BLYP predicts that the (100) surface plane of Fe2LaAsN (space group Cmcm) (5.8 Å thick) (remark: doubtful) has an E_vac − EF of 3.06 eV. PBEsol+D3(BJ) predicts that the (111) surface plane of fcc gold (21.2 Å thick) has an E_vac − EF of 5.31 eV. Experimentally, the (111) surface of Au (Fm-3m) has a work function of 5.5 eV ((111) face, two-photon photoemission). r2SCAN gives neutral tellurium on the bismuth site (TeBi) in a sheet of GeBi2Te4 (+1% in-plane biaxial strain, 28-atom supercell) an E_vac − EF of 4.46 eV. r2SCAN+D3(BJ) gives the (10-10) surface of Ba3Al3SiGe2 (space group R32) (8.7 Å film) an E_vac − EF of 3.34 eV. PBEsol predicts that the (0001) surface plane of Ti3N2 (space group R-3c) (9.5 Å thick) has an E_vac − EF of 4.66 eV. PBEsol predicts that the (111) surface of Co (space group Fm-3m) (4.0 Å film) has an E_vac − EF of 5.16 eV. Experimentally, Co (fcc, Fm-3m) has a work function of 5 eV. PBEsol gives a (311)-oriented film of strontium (thickness ~8 Å, Ca replacing the outermost Sr atoms) an E_vac − EF of 2.65 eV. PBEsol predicts that the (100) surface plane of Mo2Ta (space group Fmmm) (7.9 Å thick) has an E_vac − EF of 4.04 eV. PBEsol predicts that the (101) surface of phi-AgIn2 (space group I4/mcm) (6.5 Å film) has an E_vac − EF of 4.12 eV. PBE gives the (010) surface plane of Al6MoTi (space group C2/m) (9.5 Å thick) an E_vac − EF of 4.35 eV. r2SCAN+rVV10 predicts that the (110) surface plane of Cu2Ni (space group Fm-3m) (9.4 Å thick) has an E_vac − EF of 4.90 eV. PW91 predicts that the (10-10) surface of MgNi2O3 (space group P-3m1) (5.1 Å film) (remark: doubtful) has an E_vac − EF of 4.40 eV. PBEsol gives the (110) surface plane of CuNiTi (space group I4mm) (4.4 Å thick) an E_vac − EF of 4.41 eV. PBEsol gives the (10-10) surface plane of CuAl (space group R-3m) (4.8 Å thick) an E_vac − EF of 4.48 eV. r2SCAN predicts that a (111)-oriented film of rhodium (film thickness ~11 Å) has an E_vac − EF of 5.14 eV. LDA gives the (001) surface plane of Al4Ni3 (space group C2/m) (18.6 Å thick) an E_vac − EF of 4.99 eV. r2SCAN predicts that the (001) surface plane of B20 nickel monosilicide (11.2 Å thick) has an E_vac − EF of 4.78 eV. Experimentally, NiSi (Pnma) has a work function of 4.82 eV. PBE gives the (010) surface plane of Ge3Si6C (space group Cm) (5.6 Å thick) an E_vac − EF of 4.75 eV. PBE predicts that the (10-10) surface of PdAuSn2 (space group P-3m1) (10.8 Å film) has an E_vac − EF of 4.24 eV. LDA gives an ultrathin sheet of ReMoSe4 (space group Cm) (3 layers thick) an E_vac − EF of 4.50 eV. rev-vdW-DF2 predicts that an ultrathin sheet of 3R-niobium diselenide (3 layers thick) has an E_vac − EF of 5.75 eV. In the lab, NbSe2 (P63/mmc) shows a work function of 5.9 eV. LDA gives a neutral lithium vacancy (VLi) (9-fold site) in a sheet of Li4OI2 (28-atom supercell) (remark: doubtful) an E_vac − EF of 6.31 eV. PBEsol gives the (010) surface plane of HfTiCrN3 (space group Imm2) (4.3 Å thick) an E_vac − EF of 3.27 eV. r2SCAN gives the (11-20) surface plane of ZrHfCN (space group R3m) (6.5 Å thick) an E_vac − EF of 3.26 eV. PW91 predicts that the (111) surface plane of face-centered cubic palladium (11.2 Å thick) has an E_vac − EF of 5.35 eV. In experiments on the (111) surface of Pd (Fm-3m), the work function is 5.55 eV ((111) face). r2SCAN gives the (010) surface of TiIrSi2 (space group P21/m) (8.0 Å film) an E_vac − EF of 4.86 eV. PBE predicts that the (010) surface plane of Ga6WTi (space group C2/m) (3.8 Å thick) has an E_vac − EF of 4.00 eV. PBE predicts that a (010)-oriented film of ReW (t_film ≈ 9 Å, surface ∥ parent {110}_cubic) has an E_vac − EF of 5.01 eV. PBEsol predicts that the (010) surface plane of WCoP (space group Pnma) (5.6 Å thick) has an E_vac − EF of 4.95 eV. r2SCAN predicts that the (10-11) surface plane of trigonal tellurium (space group P3121) (11.6 Å thick) has an E_vac − EF of 5.34 eV. In the lab, Te (P3121) shows a work function of 4.73 eV (thermal work function). PBE gives a (111)-oriented film of NiFe3 (film thickness ~8 Å) an E_vac − EF of 4.98 eV. PBE predicts that the (100) surface of TiAl2 (space group Cmmm) (5.9 Å film) has an E_vac − EF of 4.18 eV.